First-principles data

Crystal; Space group; Case; Functional; Remark; Atomic volume [Å3/atom]; experiment
CoMo₂S₄; C2/m; -1% biaxial strain in the (010) plane; GFN1-xTB (tight binding); -; 15.8; unstrained CoMo2S4 (C2/m): volume 15.82 Å³/atom (diffraction)
AlGaY₂N₄; P3m1; -; SevenNet-l3i5 (machine-learned potential); -; 14.8; -
Al₂Ga₂GeO₈; C2/m; -; GGA-PBEsol; -; 10.3; -
ScInN2; Pm; +1.5% uniaxial strain along [100]; GGA-PBEsol; -; 12.0; -
MnS; R3̄m; -; GGA-PBEsol; -; 16.0; MnS (F-43m): volume 21.95 Å³/atom (diffraction)
NiPtCoFe₃; P4mm; -; SevenNet-l3i5 (machine-learned potential); -; 12.3; -
ordered InSb₀.₅As₀.₅; P1; -; PET-OMat-S (machine-learned potential); -; 33.0; -
V₂STe₂; P3m1; -1.2% biaxial strain in the (0001) plane; MACE-MPA-0 (machine-learned potential); -; 23.6; -
AlGa₂N₃; P3m1; -; GGA-PBE; -; 11.4; -
ordered Hg₀.₂Zn₀.₈S; I4̄m2; -; GGA-PBE; -; 21.4; -
FePI; Pmn21; -; r²SCAN; -; 18.3; -
ordered In₀.₂Ga₀.₈N; I4̄m2; -; PET-OMAD-S+D3(BJ) (machine-learned potential); -; 11.9; -
Nb2C; P-3m1; at 3 GPa; GGA-PBEsol; -; 13.6; -
BiSrS₂F; P4/nmm; -; PBE+D3(BJ); -; 22.6; volume 22.98 Å³/atom (300 K, diffraction)
WGe₂SiO₈; Immm; -1.2% biaxial strain in the (001) plane; LDA; -; 9.3; -
ordered Cd₀.₅Hg₀.₅S; R3m; +1.2% biaxial strain in the (0001) plane; Stillinger-Weber (force field); -; 25.4; -
AgBiO2; C2/c; -; GGA-PBE; -; 16.4; -
Mo₂WCrO₁₂; Imm2; -; PET-MAD-S 1.6 (machine-learned potential); doubtful: it relaxed to a cell whose proportions differ from the given one's by over 8%; 14.1; -
SnSi₂C₃; P3m1; -; GGA-PBE; -; 12.7; -
Re₂ZrHfSi₂; Amm2; -0.75% uniaxial strain along [100]; PET-OMAD-S (machine-learned potential); -; 15.6; -
HgCdSeTe; Pmm2; -; GGA-PBEsol; -; 31.3; -
chalcopyrite ZnSiAs2; I-42d; -2% biaxial strain in the (001) plane; PET-OMat-S (machine-learned potential); -; 21.7; -
NbTaCN; P4/mmm; -; SCAN; -; 11.0; -
MnCrTl₂Cl₆; P4/mmm; -; GGA-PBE; -; 25.3; -